DFT results

According to PBEsol, Cu2InGa4 (space group C2/m) ((100)-plane biaxial strain: +1.5%) has a V/N of 17.2 Å^3/atom. According to r2SCAN+rVV10, BiF3 (space group Cmcm) has a strong-absorption onset (α = 10 μm⁻¹) of 5.901 eV, a R(589 nm) of 9.000 %, a real refractive index (589 nm) of 1.857, an extinction coefficient k at 589 nm of 0.000, a real refractive index (193 nm) of 3.017 and an extinction coefficient k at 193 nm of 1.110. Experiment gives BiF3 (phase not stated) a refractive index of 1.74 (at 589 nm). At the vdW-DF2 level, Hf2Sn3Se10 (space group C2/m) ((001)-plane biaxial strain: -0.75%) shows a density of states N(E) averaged over approximately E_F ± 0.4 eV of 0.265 states/eV per atom. At the HSE06+D3(BJ) level, C18H10O2 (space group P21/c) shows a calculated E_gap of 3.51 eV. At the r2SCAN level, LaLuCu2Ni2 (space group P-3m1) (on the lattice of LaScCu2Ni2) shows an average nearest-neighbour interatomic distance of 2.586 Å and an average Lu-site bond length (12 nearest neighbors) of 2.820 Å. According to optB86b-vdW, La3YAu4Ge4 (space group C2/m) has a density of states N(E) averaged over approximately E_F ± 0.4 eV of 0.487 states/eV per atom. According to r2SCAN, PbCd2Se2Te (space group P3m1) (on the lattice of PbSn2Se2Te) has an average Cd-site bond length (6 nearest neighbors) of 3.066 Å. According to PBEsol+D3(BJ), GaAl5SbAs5 (space group Pmm2) ([100], [010] shear strain component = +3%) has a hole eff. mass (directional harmonic avg.) of 0.214 m0. At the HSE06 level, Nb2Mg (space group I4/mmm) shows a lowest optical-branch frequency at the BZ center (negative for an imaginary mode) of 183.3 cm-1. According to MACE-MPA-0 (machine-learned potential), Ti2TaNi (space group P4/mmm) (remark: doubtful: it relaxed to a cell whose proportions differ from the given one's by over 8%; without LO-TO splitting) has a highest optical phonon frequency at Γ of 229 cm-1. At the PET-OMat-S (machine-learned potential) level, SrAu2ZnSn (space group C2) shows a Hill shear modulus of 11.36 GPa, a Young's modulus E in the Hill approximation of 31.93 GPa, a highest phonon frequency at q = 0 for the cell used in the calculation of 155.1 cm-1, an energy relative to the ordered I-4m2 structure of 5.990 meV atom⁻¹, an isotropic Poisson ratio (VRH) of 0.405 and a polycrystalline longitudinal sound velocity of 2.782 km/s. At the PET-OMat-S (machine-learned potential) level, Ga4AlAsP4 (space group Imm2) shows an enthalpy of formation of -0.44 eV atom⁻¹. At the SevenNet-l3i5 (machine-learned potential) level, ScPt6Cd (space group P4/mmm) shows a Hill shear modulus of 59.96 GPa, a Young's modulus E in the Hill approximation of 163.1 GPa, a C11 of 251.9 GPa, a C12 of 170.8 GPa, a C13 of 164.5 GPa and a C33 of 249.2 GPa. At the HSE06 level, Sc2InGaN4 (space group Ima2) shows an enthalpy of formation of -0.98 eV atom⁻¹. At the r2SCAN level, GdSiO (space group R-3m) shows a V/N of 17.8 Å^3/atom. At the SevenNet-0 (machine-learned potential) level, RbMg4Sb3 (space group P4/mmm) (uniaxial strain ∥ [001]: -0.5%) shows a V/N of 32.0 Å^3/atom. According to HSE06, Mg2LaTaO6 (space group R-3) has a calculated E_gap of 5.91 eV. According to HLE16, In4AlP5 (space group I-4m2) has an electron effective mass of 0.13 m0. At the HSEsol level, C4HClN2S2 (space group P21/c) (pressure: 1 GPa) shows a calculated minimum direct band gap of 2.219 eV. According to PBEsol, Mn2NiSn (space group P4/mmm) has a total magnetic moment per atom of 1.43 Bohr magnetons per atom. When Mn2NiSn (alloy, Fm-3m) is measured, the saturation moment per atom is 0.7 μB (3 K, SQUID M(H) extrapolated from 7 T to zero field). At the PET-MAD-S 1.6+D3(BJ) (machine-learned potential) level, YLuCl2Br4 (space group C2) ((001)-plane biaxial strain: -0.75%) shows a strain energy per atom of 0.456 meV atom⁻¹ and an average in-plane stress (σ_xx + σ_yy)/2 (tensile > 0) of -0.299 GPa. According to r2SCAN, Rb2AgCuTe2 (space group P-6m2) (at the lattice parameters of K2AgCuTe2) has a bulk modulus B of 38 GPa. According to PBEsol, YCoZn4 (space group F-43m) has a strong-absorption onset (α = 10 μm⁻¹) of 0.904 eV, a R(589 nm) of 64.18 %, a real refractive index (589 nm) of 4.718, an extinction coefficient k at 589 nm of 4.471, a real refractive index (193 nm) of 1.380 and an extinction coefficient k at 193 nm of 1.872. At the PET-MAD-S 1.6 (machine-learned potential) level, Ir7Hg (space group Fm-3m) shows a V/N of 14.8 Å^3/atom. According to HSE06, NaCl-type TbTe ((110)-plane biaxial strain: -2%) has a total magnetic moment per atom of 3.09 Bohr magnetons per atom. According to mTASK, BaBiSbO6 (space group P312) has an electron effective mass of 0.74 m0. At the PET-MAD-S 1.6 (machine-learned potential) level, Zr3VAu2 (space group Cm) (remark: doubtful: it relaxed to a cell whose proportions differ from the given one's by over 8%) shows a lowest optical-branch frequency at the BZ center (negative for an imaginary mode) of 58.38 cm-1. At the MACE-MPA-0 (machine-learned potential) level, MgCd4S4Te (space group I-4m2) shows a bulk modulus B of 48 GPa. At the PBEsol level, γ-Ti3O5 (uniaxial strain ∥ [100]: -3.6%) shows a density of states N(E) averaged over approximately E_F ± 0.4 eV of 0.657 states/eV per atom, a strain energy per atom of 6.819 meV atom⁻¹ and a stress along the uniaxial loading direction (positive for tension) of -5.599 GPa. At the WC level, Au2CuSn (space group Fm-3m) shows a density of states N(E) averaged over approximately E_F ± 0.2 eV of 0.269 states/eV per atom and an average band velocity magnitude at E_F of 8.966 10⁵ m/s. According to r2SCAN, ReNi7 (space group P-6m2) has a V/N of 11.0 Å^3/atom. At the r2SCAN+D3(BJ)-ATM level, CI3F3Ge (space group C2/m) shows a hole eff. mass (directional harmonic avg.) of 2.552 m0.